First-principles data

Q: What does HSE06 hybrid DFT give for hafnium dioxide (HfO2) in P42/nmc?
A: The theoretical band gap E_g is 6.32 eV.
Measurements on HfO2 (amorphous) find a band gap of 5.7 eV (electron energy loss spectroscopy).

Q: What does PBE0@PBE give for the (110) surface of zinc-blende GaP in F-43m (3.9 Å film)?
A: The theoretical band gap E_g is 3.33 eV.
Experiment gives bulk GaP (zinc blende, F-43m) a band gap of 2.26 eV (indirect).

Q: What does LDA+SOC give for a two-dimensional crystal of CdI2-type hafnium(IV) sulfide (layer count 1)?
A: The theoretical band gap E_g is 0.96 eV.
As measured, bulk HfS2 (P-3m1) has a band gap of 1.7 eV.

Task: estimate the r2SCAN meta-GGA result for a (100)-oriented surface of Ti5HfN6 in C2/m (13.5 Å thick film).
Answer: theoretical band gap E_g 0.00 eV

Task: estimate the HSE06 hybrid DFT result for a (111) thin film of elemental tin (Sn) (thickness ~8 Å, Ge replacing the outermost Sn atoms).
Answer: theoretical band gap E_g 0.00 eV

Q: What does HSE06 hybrid DFT give for a (11-20)-oriented surface of wurtzite zinc telluride (10.9 Å thick film)?
A: The theoretical band gap E_g is 2.69 eV.
In the lab, ZnTe (P63mc) shows an optical gap of 3.13 eV (nanostructure, 1.5 nm, (11-20) face, UV-Vis absorption).

Q: What does HSE06 hybrid DFT give for SnGe3SSe3 in Pm?
A: The theoretical band gap E_g is 1.40 eV.

Q: What does DFT (PBEsol) give for a (111)-oriented surface of Bi3Sr in Pm-3m (8.6 Å thick film)?
A: The theoretical band gap E_g is 0.00 eV.
Experiment gives bulk Bi3Sr (Pm-3m) a band gap of 0 eV (a metal, no gap).

Task: estimate the DFT-LDA result for a two-dimensional crystal of PtTe in R-3m (4L).
Answer: theoretical band gap E_g 0.00 eV
As measured, bulk PtTe (R-3m) has a band gap of 0 eV (a metal, no gap).

Q: What does DFT (PBE) give for a (100)-oriented surface of TaTiSiGe in Pmmn (7.2 Å thick film)?
A: The theoretical band gap E_g is 0.00 eV.

Q: What does r²SCANh give for InAlO3 in R3c?
A: The theoretical band gap E_g is 3.95 eV.

Task: estimate the r2SCAN meta-GGA result for a (11-20)-oriented surface of magnesium tin nitride (MgSnN2) in R3m (8.4 Å thick film).
Answer: theoretical band gap E_g 0.46 eV
In experiments on bulk MgSnN2 (alloy, Fm-3m), the band gap is 2.3 eV.

Task: estimate the r2SCAN meta-GGA result for Al2CuCo in P4/mmm.
Answer: theoretical band gap E_g 0.00 eV

Q: What does DFT (PBE) give for the (0001) surface of TaGeSi in P3212 (13.4 Å film)?
A: The theoretical band gap E_g is 0.00 eV.
In experiments on bulk TaGeSi (phase not stated), the band gap is 0 eV (metallic, no gap).

Task: estimate the HSE06@PBE result for monoclinic arsenic(III) telluride.
Answer: theoretical band gap E_g 0.78 eV
In the lab, it shows a band gap of 0.43 eV.

Task: estimate the TPSS result for a (11-20) thin film of PtK2C2 (~10 Å thick, indexed on the ordered crystal's axes, outermost K replaced by Cs).
Answer: theoretical band gap E_g 0.88 eV